First-principles data

BiLaO₂I₂ (space group P4mm, No. 99), freestanding sheet, 3 layers | PBE+D4 | calculated minimum vertical band gap: 1.317 eV
ZrO₂ (zirconia), (100) thin film, about 8 Å thick | HSE06@PBE | calculated minimum vertical band gap: 5.486 eV
ordered Cd₀.₈Hg₀.₂Te (space group I4̄, No. 82) | PBE0@PBE | calculated minimum vertical band gap: 1.769 eV [measured: Cd0.8Hg0.2Te (alloy, F-43m): band gap 1.05 eV (300 K, optical transmission)]
ordered In₀.₇₅Ga₀.₂₅Se₀.₇₅S₀.₂₅ (space group Cm, No. 8) | HSEsol | calculated minimum vertical band gap: 1.154 eV
AlTaO₄ (aluminum tantalate) (space group C2/m, No. 12), (100) surface plane, 5.8 Å film | GGA-PBEsol | calculated minimum vertical band gap: 4.423 eV
Zn₃SO₂ (space group Cmc2₁, No. 36) | PBE0@PBE | calculated minimum vertical band gap: 3.403 eV
ordered Cd₀.₇₅Zn₀.₂₅Se (010) (space group Cm, No. 8), 4.2 Å film | GGA-PBEsol | calculated minimum vertical band gap: 2.248 eV
TlGaS₂ (thallium gallium disulfide) (space group P3m1, No. 156), freestanding sheet, 2 layers | HSE06@PBE | calculated minimum vertical band gap: 1.192 eV [measured: bulk TlGaS2 (monoclinic, C2/c): smallest direct gap 2.62 eV (single crystal, low temperature, exciton peak plus estimated exciton binding energy, exciton absorption)]
Ga2GeSiO7 (space group Cm) | GGA-PBE | calculated minimum vertical band gap: 2.506 eV
OsSbSe (space group P2₁/c, No. 14) | HSEsol | calculated minimum vertical band gap: 2.000 eV
Si (silicon), (001) surface plane, 5.4 Å film, hydrogen-capped | r²SCAN | calculated minimum vertical band gap: 2.278 eV [measured: bulk Si (diamond, Fd-3m): smallest direct gap 3.4 eV (approximate)]
LiZnP (lithium zinc phosphide), (110) thin film, about 14 Å thick | HSE06@PBE | calculated minimum vertical band gap: 2.129 eV
Te8Se (space group C2), (100) surface, 11.1 Å film | HSE06@PBE | calculated minimum vertical band gap: 0.991 eV
ZrSSe (space group P3m1, No. 156), freestanding sheet, 3 layers | HSE06@PBE | calculated minimum vertical band gap: 2.226 eV
MgO (magnesium oxide), (001) thin film, about 10 Å thick | HSE | calculated minimum vertical band gap: 4.965 eV
InBi₂SbTe₆ (space group Pm, No. 6) | r2SCAN+rVV10 (remark: doubtful: the gap is so narrow that the bands may be crossed or inverted) | calculated minimum vertical band gap: 0.733 eV
scheelite-type NaO₄I (001), 11.7 Å film | PBE0@PBE | calculated minimum vertical band gap: 5.073 eV
CdZnS2 (space group R3m), (11-20) surface, 4.0 Å film | HSE06@PBE | calculated minimum vertical band gap: 3.385 eV
M'-type yttrium tantalate (010), 10.8 Å film | GGA-PBEsol | calculated minimum vertical band gap: 4.210 eV [measured: bulk YTaO4 (C2/c): optical gap 5.0 eV (single crystal, absorption edge from Tauc plots of polarized transmittance)]
HfZrO4 (space group Pmmn), (010) surface, 7.1 Å film | GGA-PBE | calculated minimum vertical band gap: 3.571 eV
CdPbTe₂ (space group R3m, No. 160), freestanding sheet, 3 layers | DFT-LDA | calculated minimum vertical band gap: 0.787 eV
ordered In₀.₆Ga₀.₂Al₀.₂P (010) (space group Imm2, No. 44), 6.0 Å film | rev-vdW-DF2 | calculated minimum vertical band gap: 0.702 eV
La2YLuO6 (space group P3m1) | HSE06@PBE (remark: doubtful) | calculated minimum vertical band gap: 5.707 eV
Ge2BiSbTe5 (space group Cm) | HSE | calculated minimum vertical band gap: 0.338 eV
Mg3ZnO4 (space group P4/mmm), (110) surface, 8.5 Å film | r2SCAN+D4 | calculated minimum vertical band gap: 3.487 eV
Ge₃SSeTe (space group P3m1, No. 156), freestanding sheet, 1 layer | HSE03 | calculated minimum vertical band gap: 0.739 eV
ordered Sn₀.₅Si₀.₅O₂ (100) (space group C2, No. 5), 5.0 Å film | HSEsol (remark: doubtful: the k-points may have missed a band edge, or a crossing of bands) | calculated minimum vertical band gap: 0.294 eV
GaBNP (112̄0) (space group R3m, No. 160), 9.6 Å film | r²SCAN | calculated minimum vertical band gap: 1.182 eV
YScInN3 (space group I4mm) | GGA-PBE | calculated minimum vertical band gap: 0.709 eV
Zr₃Se₂S₄ (space group P1̄, No. 2) | HSE06@PBE | calculated minimum vertical band gap: 2.145 eV
Al₂GaSb₂As (100) (space group Imm2, No. 44), 8.6 Å film | HSE06@PBE | calculated minimum vertical band gap: 1.707 eV
InCdScO₄ (space group R3m, No. 160) | DFT-LDA | calculated minimum vertical band gap: 1.086 eV